DFT results

| Compound | Symmetry | Case | Functional | Remark | Result | experiment |
|---|---|---|---|---|---|---|
| LaSb2O4Cl | P4/mmm | - | r2SCAN meta-GGA | - | theoretical direct gap E_g,dir 1.942 eV | - |
| Mo3Se4Te2 | No. 156 | at 3 gigapascals | evGW0@r2SCAN | - | theoretical direct gap E_g,dir 1.232 eV | - |
| Sn4H8N2S2 | C2/c | +1% biaxial strain in the (001) plane | HSE06 hybrid DFT | - | theoretical direct gap E_g,dir 2.857 eV | - |
| silicon(IV) sulfide | No. 205 | - | B3LYP | doubtful: the k-mesh, or the interpolation on it, may be too coarse | theoretical direct gap E_g,dir 0.409 eV | - |
| K2Ge2H4ICl | No. 6 | - | HSE06 hybrid DFT | - | theoretical direct gap E_g,dir 3.365 eV; direction-averaged hole mass m_h (harmonic mean) 1.734 mₑ | - |
| demicheleite-(Br) (bismuth thiobromide) | - | +3.6% (010) biaxial strain | rev-vdW-DF2 | - | theoretical direct gap E_g,dir 1.980 eV | BiSBr (Pnma): smallest direct gap 1.97 eV (nanostructure, diffuse reflectance) |
| selenium(VI) oxide | No. 114 | at 6 gigapascals | DD-RSH-CAM | - | theoretical direct gap E_g,dir 6.094 eV | - |
| K2CdSiTe4 | Fmm2 | +0.75% biaxial strain in the (010) plane | optPBE-vdW | - | theoretical direct gap E_g,dir 0.895 eV | - |
| Ba2PbTeO6 | No. 12 | - | HSE06 hybrid DFT | doubtful: two programs disagree under PBEsol | theoretical direct gap E_g,dir 4.085 eV | - |
| silicon(IV) fluoride | No. 15 | - | HSE06+D3 | - | theoretical direct gap E_g,dir 10.30 eV | - |
| CuAgHgSnTe4 | No. 82 | - | HSE06 hybrid DFT | - | theoretical direct gap E_g,dir 0.272 eV | - |